Computed values

Compound, Symmetry, Case, experiment, Method, Remark, Result
zinc-blende TiC (110), "F-43m, cubic", thickness t = 5.0 Å, TiC (Fm-3m): work function = 3.7 eV ((110) face), PBE, -, work function 3.26 eV
Zn8Cd2Te3S3Se4, "Pm, monoclinic", -, -, PET-OMat-S (machine-learned potential), -, volume 25.4 Å³/atom
LiMgN, "Imm2, orthorhombic", "neutral F_i, (110)-oriented, in-plane biaxial strain of -2.4%, supercell size 24 atoms", -, PBE, -, largest shift of a host atom 0.102 Å
B2 HfCo, Pm-3m, -, volume = 15.84 Å³/atom (diffraction), PBEsol, not the ground state, volume 15.3 Å³/atom
LaTeF (100), "P4/nmm, tetragonal", thickness t = 10.6 Å, -, r2SCAN+rVV10, -, ionization energy 4.45 eV
MgO, "F-43m, cubic", -, "MgO (rock-salt, Fm-3m): band gap = 7.8 eV (approximate)", r2SCAN0, -, calculated band gap 6.40 eV
ZrSi2, "P2_1/m, monoclinic", -, -, PW91, -, density of states within about 0.4 eV of the Fermi level 0.254 states/eV per atom
MoNbCN, "P3m1, trigonal", "Sb_Nb, 1-in-9 replacement", -, PBEsol, -, density of states within about 0.4 eV of the Fermi level 0.344 states/eV per atom
rock-salt GeS, Fm-3m, -, GeS (Pnma): volume = 20.48 Å³/atom (diffraction), PET-MAD-S 1.6 (machine-learned potential), -, volume 19.9 Å³/atom
Cu12Sn2SiGe, Fmm2, -, -, rSCAN, doubtful: it includes the strain energy of another functional's geometry, energy of mixing from Cu6SnGe and Cu6SnSi in the Pmm2 structure 0.182 meV/atom
Fe2P-type Pt2Ge, -, -, -, PBEsol, -, density of states within about 0.4 eV of the Fermi level 0.212 states/eV per atom
BiSbS2Te, "P2/m, monoclinic", -, -, LDA, -, energy of formation -0.22 eV/atom